At the GW (G0W0 from PBEsol) level, wurtzite BeO (space group P63mc) (-1.5% biaxial strain in the (0001) plane, other dimensions held) shows a theoretical direct band gap of 10.74 eV. Measurements on unstrained BeO (wurtzite, P63mc) find a band gap of 10.5 eV (approximate value).
According to HSE06@PBE, zincblende ZnS (space group F-43m) ((001)-plane biaxial strain: +2.4%) has a theoretical direct band gap of 3.200 eV. In experiments on unstrained ZnS (cubic, F-43m), the band gap is 3.68 eV (298 K).
At the PBE+D3 level, the magnesium zinc oxide MgZnO2 (space group R3m) (uniaxial [11-20] strain of +0.75%) shows a theoretical direct band gap of 1.534 eV. Experiment gives MgZnO2 (alloy, P63mc) a band gap of 4.5 eV (film).
According to HSE06, alpha-AlF3 (space group R-3c) (at 2.5 GPa) has a theoretical direct band gap of 10.58 eV. In experiments on AlF3 (R-3c) at ambient pressure, the band gap is 11.0 eV (approximate value).
According to HSEsol, wurtzite InN ((0001)-plane biaxial strain: +4.5%) (remark: doubtful: the step to a band edge, which was taken from another method's bands, may not hold here) has a theoretical direct band gap of 0.358 eV. Experiment gives unstrained InN (wurtzite, P63mc) a band gap of 0.7 eV (298 K, approximate).
According to GW (G0W0 from PBE), CaAl2Si2-type BaMg2As2 has a theoretical direct band gap of 2.256 eV.
According to rSCAN, cubic ZnSe has a theoretical direct band gap of 1.871 eV. In the lab, ZnSe (F-43m) shows a band gap of 2.7 eV (bulk).
According to GFN1-xTB (tight binding), 2H-SiC (space group P63mc) (at 20 GPa) has a theoretical direct band gap of 4.330 eV. As measured, SiC (3C, F-43m) at ambient pressure has a smallest direct gap of 6.0 eV (298 K).
At the GW (G0W0 from PBE) level, LiZnP (space group F-43m) (at 6 GPa) shows a theoretical direct band gap of 2.884 eV.
According to GW (G0W0 from LDA), T2-MgAl2C2 (space group P-3m1) (pressure: 2 GPa) has a theoretical direct band gap of 3.863 eV.
According to HSE06@PBE, the potassium platinum bromide K2PtBr4 (space group P4/mmm) ((001)-plane biaxial strain: +2%) has a theoretical direct band gap of 2.777 eV.
According to PBEsol, AlSb (space group F-43m) (-1.5% biaxial strain in the (110) plane) has a theoretical direct band gap of 1.495 eV. In the lab, unstrained AlSb (F-43m) shows a smallest direct gap of 2.3 eV.
At the HSE06@PBE level, c-BN ((111)-plane biaxial strain: +1%) shows a theoretical direct band gap of 10.40 eV. Experiment gives BN (hexagonal (layered), P63/mmc) a smallest direct gap of 6.42 eV (film, 300 K, photocurrent excitation spectroscopy).
At the GW (G0W0 from PBE) level, α-AlH3 ((0001)-plane biaxial strain: +0.75%) shows a theoretical direct band gap of 4.691 eV. In the lab, unstrained AlH3 (R-3c) shows an optical gap of 3.72 eV (powder, UV-vis diffuse reflectance absorption edge).
According to GLLB-SC, the magnesium zinc sulfide MgZn2S3 (space group I-4m2) (at the lattice parameters of CdZn2S3) has a theoretical direct band gap of 4.153 eV.
At the PBE+SOC level, BGa2AlN4 (space group P-42m) shows a theoretical direct band gap of 2.994 eV.